DFT results

PBEsol predicts that HfNbCS in P-6m2 (remark: without LO-TO splitting) has a highest Γ-point phonon frequency of 647 cm⁻¹.
SevenNet-0 (machine-learned potential) predicts that KAgGa2S4 in I-42m has an E_f of -0.7 eV/atom.
optB88-vdW predicts that V3Mo3Ni2 in R32 has a calculated band gap E_g of 0.0 eV.
PBEsol predicts that Al2B3N5 in Imm2 ((001) plane strained biaxially by -2%) has a cell volume per atom of 7 Å3/atom.
rVV10 predicts that Y2H2SeS3 in Pm (+1.5% strain applied along the [010] axis) has a lowest optical-branch frequency at the BZ center (negative for an imaginary mode) of 60.29 cm⁻¹.
PBEsol predicts that CaCl2-type GeO2 (P = 4.5 GPa) has a cell volume per atom of 9 Å3/atom. In experiments on GeO2 (P42/mnm) at ambient pressure, the volume is 9.22 Å³/atom (diffraction).
SevenNet-0 (machine-learned potential) gives ScZrSnN in P-6m2 an E_f of -1.2 eV/atom.
r²SCAN predicts that FeNi5 in P4/mmm has a lowest optical-branch frequency at the BZ center (negative for an imaginary mode) of 108.9 cm⁻¹.
PBEsol predicts that palmierite-type Ba3Nb2O8 in R-3m (-3% biaxial strain in the (10-10) plane) (remark: without LO-TO splitting) has a highest Γ-point phonon frequency of 874 cm⁻¹.
HSE06+BSE gives Ag3SiF7 in Cm ((100) plane strained biaxially by +4.5%) an exciton binding energy (lowest direct state) of 1.524 eV and an optical gap (lowest bright exciton) of 2.158 eV.
r²SCAN gives LaGaOSe2 in Pbcm a conduction-band effective mass of 0.77 m_0.
LMBJ gives CsInS2 in I-4m2 a conduction-band effective mass of 0.36 m_0.